Crystal & Symmetry & Case & Functional & Remark & Result & experiment \\
\hline
InZnPtBa & R3m, No. 160 & +1.5% [0001] uniaxial strain & GGA-PBEsol & - & electronic DOS in a window of about ±0.2 eV centered on the Fermi energy 0.488 states/eV per atom; average band velocity magnitude at EF 4.824 10⁵ m/s; elastic strain energy 0.760 meV atom⁻¹; uniaxial tensile stress (negative in compression) 0.747 GPa & - \\
27R-SiC & R3m & +3% uniaxial strain along [1-100] & GW (G0W0@r2SCAN) & - & calculated Eg^dir 4.050 eV & unstrained SiC (3C, F-43m): smallest direct gap = 6.0 eV (298 K) \\
Al₂NiPt & I4̄m2, No. 119 & - & GGA-PBEsol & - & wavenumber of the lowest-lying optical phonon at the Brillouin zone centre (negative if imaginary) 142.4 cm-1; 300 K lattice-scattering resistivity in the basal plane 8.963 μΩ-cm; ρph(300 K) along c 17.07 μΩ-cm; λe-ph 0.302; electronic mean free path ℓ at 300 K 15.49 nm & - \\
ScInAl2N4 & R-3m & - & r²SCAN & - & a 3.057 Å; c-axis lattice parameter 30.07 Å; D_calc 5.520 g/cc; mean nearest-neighbor separation 2.127 Å; smallest first-neighbour distance of indium 2.284 Å; distance from In to its farthest first-shell neighbor 2.284 Å & - \\
C54 TiSi2 & Fddd & -3.6% biaxial strain in the (001) plane, other dimensions held & MS-PBEl & - & electronic DOS in a window of about ±0.2 eV centered on the Fermi energy 0.342 states/eV per atom; elastic strain energy 44.42 meV atom⁻¹; half-trace of the in-plane stress tensor (compression negative) -15.43 GPa & - \\
SrMgPtGe2 & I-4m2 & +1.5% biaxial strain in the (001) plane & HSE12 & without LO-TO splitting & ω_max(Γ) 283 cm-1 & - \\
PbGaFe & F4̄3m, No. 216 & - & PET-OMat-S (machine-learned potential) & not the ground state & wavenumber of the lowest-lying optical phonon at the Brillouin zone centre (negative if imaginary) 105.6 cm-1 & - \\
Cu₂NiSi & I4̄m2, No. 119 & - & r²SCAN & without LO-TO splitting & ω_max(Γ) 294 cm-1 & - \\
MnPd2In & Fm-3m & - & r²SCAN & - & volume per atom 16.2 Å^3/atom & - \\
Al₄Ni₂IrRh & Pmm2, No. 25 & - & MACE-MPA-0 (machine-learned potential) & - & modulus of rigidity (Hill average) 78.52 GPa; aggregate Young's modulus Y (VRH) 207.7 GPa; ν_VRH 0.322; longitudinal acoustic velocity (polycrystalline average) 5.979 km s⁻¹; polycrystalline shear wave velocity 3.062 km s⁻¹; Debye temperature ΘD from the average sound velocity 435.4 K & - \\
Ni2In2SnSb & P-4m2 & - & MACE-MPA-0 (machine-learned potential) & - & ΔHf -0.15 eV/atom & - \\
ZnCd₅SeS₃Te₂ & Cm, No. 8 & ε_biax = -2% in the (010) plane & r²SCAN & - & wavenumber of the lowest-lying optical phonon at the Brillouin zone centre (negative if imaginary) 31.97 cm-1 & - \\
Zn₂Mg₃Au & Amm2, No. 38 & - & LDA & without LO-TO splitting & ω_max(Γ) 339 cm-1 & - \\
KRb₂At₃ & P3̄m1, No. 164 & - & GGA-PBEsol & - & wavenumber of the lowest-lying optical phonon at the Brillouin zone centre (negative if imaginary) 31.25 cm-1; mean electronic dielectric constant ε∞ 3.229; long-wavelength index of refraction (isotropic average) 1.797; refractive index difference ne − no 0.002 & - \\
Ga₂Se₅ & C2/m, No. 12 & - & rMGGAC & - & calculated Eg 1.91 eV & - \\
ZnHg₃Se₂Te₂ & Amm2, No. 38 & - & PET-OMAD-S (machine-learned potential) & - & ΔHf -0.23 eV/atom & - \\
Zn₅SeTe₄ & I4̄, No. 82 & - & Stillinger-Weber (force field) & - & compression modulus 62 GPa & - \\
InAuTe₂ & P1, No. 1 & - & PET-OMAD-S (machine-learned potential) & - & compression modulus 26 GPa & - \\
CdP2 & Pna21 & - & M06-SX & - & calculated Eg^dir 2.501 eV & CdP2 (P43212): band gap = 2.02 eV (single crystal, 293 K) \\
PtTe & R3̄m, No. 166 & ε_biax = -0.8% in the (0001) plane & r2SCAN+D3(BJ) & - & volume per atom 22.7 Å^3/atom & unstrained PtTe (R-3m): volume = 22.65 Å³/atom (diffraction) \\
AlAu₂Ce & Fm3̄m, No. 225 & lattice parameters set to CeAu₂In values & GGA-PBEsol & - & net magnetic moment μ 0.13 μ_B/atom & - \\
Hg₂Mg₂Se₃Te & P3m1, No. 156 & ε_biax = -1% in the (0001) plane & LDA & - & calculated Eg 0.00 eV & - \\
Zn₂ZrHf & P4mm, No. 99 & - & optB88-vdW & - & ΔHf -0.16 eV/atom & - \\
AuCu₂Pt₆La₃ & C2/m, No. 12 & - & HSE & - & volume per atom 18.8 Å^3/atom & - \\